Computed values

manganese thiophosphate (MnPS₃) (C2/m), substitutional zinc impurity at the manganese site, 1 in 6 | rev-vdW-DF2 | lattice constant a 5.990 Å | lattice constant b 10.39 Å | lattice constant c 6.706 Å | mean distance from the doped site to its 6 nearest neighbours 2.570 Å | change in volume per atom -0.024 %
InGaNAs (I2₁2₁2₁), substitutional aluminum impurity at the indium site, 1 in 8 | DFT-r2SCAN | lattice constant a 5.297 Å | lattice constant b 5.321 Å | lattice constant c 10.42 Å | mean distance from the doped site to its 4 nearest neighbours 2.210 Å | change in volume per atom -1.844 %
hcp elemental magnesium, substitutional silver dopant, 4.17% Ag | DFT-PBEsol | lattice constant a 3.152 Å | lattice constant c 5.106 Å | mean distance from the doped site to its 12 nearest neighbours 3.086 Å | change in volume per atom -2.388 %
LaYAl₂O₆ (R32), substitutional magnesium impurity at the aluminum site, 1 in 8 | DFT-PBEsol | lattice constant a 5.339 Å | lattice constant c 12.92 Å | mean distance from the doped site to its 6 nearest neighbours 2.009 Å | change in volume per atom 1.638 %
MgZn₂O₃ (Cm), substitutional cadmium impurity at the zinc site (site 2 of 4), 1 in 12 | DFT-PBEsol | lattice constant a 11.84 Å | lattice constant b 3.279 Å | lattice constant c 7.693 Å | mean distance from the doped site to its 4 nearest neighbours 2.169 Å | change in volume per atom 1.838 %
CdZnCl₂Br₂ (Cm) | r²SCAN+D3(BJ) | lattice constant a 12.39 Å | lattice constant b 3.774 Å | lattice constant c 6.560 Å | density 4.528 g/cm³ | mean distance to the nearest neighbour 2.552 Å | β of the conventional cell 102.3 °
SrIn₂As₂ (P6₃/mmc) | DFT-r2SCAN | lattice constant a 4.255 Å | lattice constant c 18.22 Å [observed: a = 4.222, c = 18.11 Å (hexagonal EuIn2P2 type, single crystal, 200 K, single-crystal X-ray diffraction)]
TiMo₇ (Cmmm), substitutional tantalum impurity at the titanium site, 1 in 4 | DFT-r2SCAN | lattice constant a 6.313 Å | lattice constant b 8.914 Å | lattice constant c 4.468 Å | mean distance from the doped site to its 8 nearest neighbours 2.744 Å | change in volume per atom 0.463 %
GeSi7 (R3), Al substituting for Si (site 1 of 3), under -1.5% of biaxial strain in the (0001) plane ({111} on the underlying cubic axes), 1 in 28 | DFT-PBEsol | lattice constant a 9.270 Å | lattice constant c 5.794 Å | mean distance from the doped site to its 4 nearest neighbours 2.469 Å | change in volume per atom -0.126 %
ordered AlP₀.₃₇₅As₀.₆₂₅ (Cm) | DFT-PBE | lattice constant a 26.20 Å | lattice constant b 3.998 Å | lattice constant c 6.917 Å
RuIrSi₄ (R3̄m) | DFT-PBEsol | lattice constant a 3.828 Å | lattice constant c 21.22 Å | density 7.506 g/cm³ | mean distance to the nearest neighbour 2.453 Å | shortest distance between two atoms 2.449 Å
nickel disilicide (NiSi₂) (P3̄m1) | DFT-PBEsol | lattice constant a 2.852 Å | lattice constant c 5.283 Å | density 5.124 g/cm³ | mean distance to the nearest neighbour 2.343 Å | shortest distance between two atoms 2.343 Å [observed: NiSi2 (cubic, Fm-3m): density 4.83 g/cm³ (298 K)]
InGaAl2N4 (P3m1), Si substituting for Ga, 1 in 4 | DFT-PBEsol | lattice constant a 3.209 Å | lattice constant c 10.61 Å | mean distance from the doped site to its 4 nearest neighbours 1.803 Å | change in volume per atom -0.556 %
RuAl, (110) film, about 8 Å thick | DFT-PBE | lattice constant a 3.003 Å | lattice constant b 4.247 Å | mean distance to the nearest neighbour 2.589 Å | height between the outermost atoms 6.338 Å
ordered Hf₀.₂₅Zr₀.₇₅O₂ (Amm2), substitutional lutetium impurity at the zirconium site (site 2 of 2), 1 in 6 | DFT-PBE | lattice constant a 3.657 Å | lattice constant b 7.274 Å | lattice constant c 10.48 Å | mean distance from the doped site to its 4 nearest neighbours 2.255 Å | change in volume per atom 1.334 %
HfO2 (Pca21), N substituting for O (3-fold site), 12.5% N | DFT-PBEsol | lattice constant a 5.211 Å | lattice constant b 5.019 Å | lattice constant c 5.065 Å | mean distance from the doped site to its 3 nearest neighbours 2.147 Å | change in volume per atom 1.396 %
NaCl-type thallium monobromide | DFT-PBE | lattice constant a 6.774 Å [observed: TlBr (Fm-3m): a = 6.56 Å (film)]
cinnabar-type mercury(II) telluride, substitutional arsenic impurity at the tellurium site, 1 in 12 | DFT-r2SCAN | lattice constant a 4.634 Å | lattice constant c 10.24 Å | mean distance from the doped site to its 2 nearest neighbours 2.548 Å | change in volume per atom -4.098 %
GaAlPSb, thin film exposing the (112̄0) face, about 8 Å thick (on the ordered crystal's own axes) | DFT-PBE | lattice constant a 6.847 Å | lattice constant b 7.175 Å | mean distance to the nearest neighbour 2.436 Å | height between the outermost atoms 7.307 Å
SnSi₂O₆ (C2) | DFT-PBEsol | lattice constant a 9.199 Å | lattice constant b 4.865 Å | lattice constant c 5.680 Å | density 3.540 g/cm³ | mean distance to the nearest neighbour 1.660 Å | mean distance from Sn to its 4 nearest neighbours 1.937 Å
ordered Mg₂Si₀.₅Ge₀.₅ (P4/mmm) | DFT (LDA) | lattice constant a 4.441 Å | lattice constant c 6.274 Å | density 2.656 g/cm³ | mean distance to the nearest neighbour 2.717 Å | shortest distance between two atoms 2.716 Å
Ge₅C (Imm2) | DFT-PBE | lattice constant a 3.786 Å | lattice constant b 11.41 Å | lattice constant c 5.404 Å | density 5.336 g/cm³ | mean distance to the nearest neighbour 2.186 Å | shortest distance between two atoms 2.018 Å
NbCoCu (Imma) | DFT-PBEsol | lattice constant a 4.678 Å | lattice constant b 4.843 Å | lattice constant c 6.755 Å
A15 triniobium aluminide (Pm3̄n) | DFT-r2SCAN | lattice constant a 5.180 Å [observed: a = 5.187 Å (Cr3Si type, as cast)]